Computed values

cubic F<sub>6</sub>InLiTl<sub>2</sub> in Fm-3m | DFT-HSE06 | ΔE<sub>f</sub>: -2.41 eV/atom
triclinic F<sub>7</sub>PSr in P-1 | DFT-r2SCAN | ΔE<sub>f</sub>: -3.33 eV/atom
CaAuSb in P63mc | r2SCAN+rVV10 | ΔE<sub>f</sub>: -0.91 eV/atom
MnP-type GePt in Pnma | DFT-r2SCAN | ΔE<sub>f</sub>: -0.47 eV/atom; vs expt.: formation enthalpy -91 kJ/mol, or -0.47 eV per atom (by direct synthesis calorimetry)
tetragonal Te<sub>2</sub>Tl in I4/mmm | DFT-r2SCAN | ΔE<sub>f</sub>: -0.15 eV/atom
orthorhombic AuCaMg<sub>2</sub> in Cmcm | DFT-r2SCAN | ΔE<sub>f</sub>: -0.53 eV/atom
orthorhombic ILuO in Cmcm | r2SCAN+D4 | ΔE<sub>f</sub>: -2.89 eV/atom
trigonal Br<sub>3</sub>Ge<sub>2</sub>OY in P-3m1 | DFT-r2SCAN | ΔE<sub>f</sub>: -1.59 eV/atom
monoclinic BrN<sub>3</sub>Sr<sub>2</sub>U in P2<sub>1</sub>/c | DFT-r2SCAN | ΔE<sub>f</sub>: -1.59 eV/atom
orthorhombic BaCd<sub>5</sub>Zn<sub>2</sub> in Immm | DFT-r2SCAN | ΔE<sub>f</sub>: -0.21 eV/atom
orthorhombic AuNa<sub>2</sub>P in Cmcm | DFT-HSE06 | ΔE<sub>f</sub>: -0.51 eV/atom
rhombohedral HSe<sub>4</sub>Ta<sub>2</sub> in R3m | DFT-r2SCAN | ΔE<sub>f</sub>: -0.89 eV/atom
tetragonal B<sub>2</sub>CoMo<sub>2</sub> in P4/mbm | DFT-r2SCAN | ΔE<sub>f</sub>: -0.38 eV/atom
orthorhombic As<sub>2</sub>SSc<sub>3</sub> in Immm | DFT-r2SCAN | ΔE<sub>f</sub>: -1.80 eV/atom
triclinic CoILi<sub>2</sub>O<sub>6</sub> in P-1 | r2SCAN+U | ΔE<sub>f</sub>: -1.18 eV/atom
cubic LiNaO in P2<sub>1</sub>3 | vdW-DF3-opt2 | ΔE<sub>f</sub>: -1.64 eV/atom
monoclinic Ga<sub>2</sub>Se<sub>3</sub> in C2/m | r2SCAN+D4 | ΔE<sub>f</sub>: -0.64 eV/atom; vs expt.: Ga2Se3 (phase not stated): formation enthalpy -406 kJ/mol, or -0.841 eV/atom (298 K, emf cell)
orthorhombic Ga<sub>2</sub>O<sub>3</sub> in Cmc2<sub>1</sub> | r2SCAN+rVV10 | ΔE<sub>f</sub>: -2.01 eV/atom; vs expt.: Ga2O3 (C2/m): formation enthalpy -1089 kJ/mol (298 K, Kubaschewski thermochemical tables)
tetragonal C<sub>4</sub>CdN<sub>4</sub>Se<sub>4</sub>Zn in I-4 | DFT-r2SCAN | ΔE<sub>f</sub>: 0.11 eV/atom
tetragonal CdGe<sub>2</sub>Y<sub>2</sub> in P4/mbm | DFT-r2SCAN | ΔE<sub>f</sub>: -0.82 eV/atom
trigonal B<sub>2</sub>GaO<sub>6</sub>Tl in P312 | DFT-r2SCAN | ΔE<sub>f</sub>: -1.96 eV/atom
triclinic BiBrCl<sub>5</sub>Li<sub>3</sub> in P1 | DFT-r2SCAN | ΔE<sub>f</sub>: -1.64 eV/atom
trigonal Po<sub>2</sub>Pt in P-3m1 | r2SCAN+D4 | ΔE<sub>f</sub>: -0.29 eV/atom
RbLi2AcF6 in R32, no spin | DFT-r2SCAN | ΔE<sub>f</sub>: -3.63 eV/atom